CuZn4O5 (I-4) by r2SCAN+U (remark: the magnetic order is undecided) => maximum magnetic moment on an individual atom 0.69 μ_B, magnetic polarization J 0.10 T, energy gain of the FM state over the most stable alternative spin configuration 0.3 meV per magnetic atom
MnPo (P6<sub>3</sub>/mmc) by r²SCAN => maximum magnetic moment on an individual atom 4.42 μ_B, magnetic polarization J 0.00 T, energy gain of the FM state over the most stable alternative spin configuration -122 meV per magnetic atom
MnPt<sub>3</sub>O<sub>8</sub> (P2/m) by HSE (remark: the magnetic order is undecided) => maximum magnetic moment on an individual atom 2.60 μ_B, magnetic polarization J 0.00 T, energy gain of the FM state over the most stable alternative spin configuration -1 meV per magnetic atom
Gd<sub>2</sub>O<sub>3</sub> (C2/m) by r²SCAN => maximum magnetic moment on an individual atom 6.85 μ_B, magnetic polarization J 0.00 T, energy gain of the FM state over the most stable alternative spin configuration -4 meV per magnetic atom
triclinic NiV<sub>2</sub>O<sub>6</sub> by r2SCAN+U (remark: the magnetic order is undecided) => maximum magnetic moment on an individual atom 1.67 μ_B, magnetic polarization J 0.24 T, energy gain of the FM state over the most stable alternative spin configuration -1 meV per magnetic atom
Lu<sub>3</sub>HfTe<sub>4</sub> (Pm-3m) by r2SCAN+rVV10 => maximum magnetic moment on an individual atom 0.71 μ_B, magnetic polarization J 0.00 T, unsigned degree of spin polarisation at E<sub>F</sub> 0.00 %, energy gain of the FM state over the most stable alternative spin configuration -49 meV per magnetic atom
Bi3Ni2Sb3O14 (C2) by r2SCAN+U => maximum magnetic moment on an individual atom 1.72 μ_B, magnetic polarization J 0.00 T, energy gain of the FM state over the most stable alternative spin configuration -2 meV per magnetic atom
Ti<sub>2</sub>O<sub>3</sub> (Fddd) by r2SCAN+U => maximum magnetic moment on an individual atom 0.69 μ_B, magnetic polarization J 0.00 T, energy gain of the FM state over the most stable alternative spin configuration -47 meV per magnetic atom
KMoO<sub>3</sub> (Pm-3m) by r²SCAN => maximum magnetic moment on an individual atom 0.08 μ_B, magnetic polarization J 0.03 T, unsigned degree of spin polarisation at E<sub>F</sub> 4 %
BaRu<sub>2</sub>O<sub>8</sub> (C2/m) by r²SCAN (remark: the magnetic order is undecided) => maximum magnetic moment on an individual atom 0.39 μ_B, magnetic polarization J 0.13 T, unsigned degree of spin polarisation at E<sub>F</sub> 100 %, energy gain of the FM state over the most stable alternative spin configuration 4 meV per magnetic atom
CaCu<sub>2</sub>O<sub>3</sub> (Cmmm) by r2SCAN+U => maximum magnetic moment on an individual atom 0.59 μ_B, magnetic polarization J 0.00 T, energy gain of the FM state over the most stable alternative spin configuration -167.1 meV per magnetic atom [observed: CaCu2O3 (orthorhombic pseudo-ladder, Pmmn): ordered moment 0.2 μB (single crystal, for Cu, neutron diffraction)]
triclinic SrPbLa2Ni2Ru2O12 (P1) by r²SCAN => maximum magnetic moment on an individual atom 1.63 μ_B, energy gain of the FM state over the most stable alternative spin configuration -22 meV per magnetic atom
La<sub>2</sub>Cu<sub>2</sub>O<sub>5</sub> (Pbam) by r2SCAN+U => maximum magnetic moment on an individual atom 0.59 μ_B, magnetic polarization J 0.00 T, energy gain of the FM state over the most stable alternative spin configuration -161 meV per magnetic atom
Mn3FeNi6 (P4/mmm) by r²SCAN (remark: the magnetic order is undecided) => maximum magnetic moment on an individual atom 3.73 μ_B, magnetic polarization J 1.86 T, unsigned degree of spin polarisation at E<sub>F</sub> 68 %, energy gain of the FM state over the most stable alternative spin configuration 0.0 meV per magnetic atom
Sr4RuSi (P4/nmm) by GGA-PBEsol (remark: the magnetic order is undecided) => maximum magnetic moment on an individual atom 0.06 μ_B, magnetic polarization J 0.02 T, unsigned degree of spin polarisation at E<sub>F</sub> 4 %
CoGaAl<sub>2</sub> (Cmcm) by r²SCAN => maximum magnetic moment on an individual atom 0.59 μ_B, magnetic polarization J 0.00 T, unsigned degree of spin polarisation at E<sub>F</sub> 0.00 %, energy gain of the FM state over the most stable alternative spin configuration -11 meV per magnetic atom
BaNbO<sub>3</sub> (P23) by r²SCAN (remark: the magnetic order is undecided) => maximum magnetic moment on an individual atom 0.13 μ_B, magnetic polarization J 0.03 T, unsigned degree of spin polarisation at E<sub>F</sub> 100 %
WCl2F (Cmcm) by r2SCAN+U+rVV10 => maximum magnetic moment on an individual atom 1.42 μ_B, magnetic polarization J 0.00 T
CdZn<sub>3</sub>Mn<sub>4</sub>S<sub>8</sub> (Cmm2) by r²SCAN => maximum magnetic moment on an individual atom 4.14 μ_B, magnetic polarization J 0.00 T, energy gain of the FM state over the most stable alternative spin configuration -153 meV per magnetic atom
Zr<sub>2</sub>MnNiPt<sub>2</sub>Sb<sub>3</sub> (Imm2) by r²SCAN => maximum magnetic moment on an individual atom 4.22 μ_B, magnetic polarization J 0.00 T, unsigned degree of spin polarisation at E<sub>F</sub> 0.00 %, energy gain of the FM state over the most stable alternative spin configuration -7 meV per magnetic atom
MnFeO<sub>3</sub> (C2/m) by r2SCAN+U => maximum magnetic moment on an individual atom 3.63 μ_B, magnetic polarization J 0.00 T, energy gain of the FM state over the most stable alternative spin configuration -194.5 meV per magnetic atom
V4N5 (P63/mmc) by GGA-PBEsol (remark: the magnetic order is undecided) => maximum magnetic moment on an individual atom 0.12 μ_B, magnetic polarization J 0.07 T, unsigned degree of spin polarisation at E<sub>F</sub> 16 %, energy gain of the FM state over the most stable alternative spin configuration 1 meV per magnetic atom
Mn10FeGe9N20 (I-4) by r²SCAN => maximum magnetic moment on an individual atom 3.79 μ_B, magnetic polarization J 0.10 T, unsigned degree of spin polarisation at E<sub>F</sub> 80 %, energy gain of the FM state over the most stable alternative spin configuration -305 meV per magnetic atom
CuFeO(PO4) (Pnma) by r2SCAN+U => maximum magnetic moment on an individual atom 3.91 μ_B, magnetic polarization J 0.00 T, energy gain of the FM state over the most stable alternative spin configuration -57 meV per magnetic atom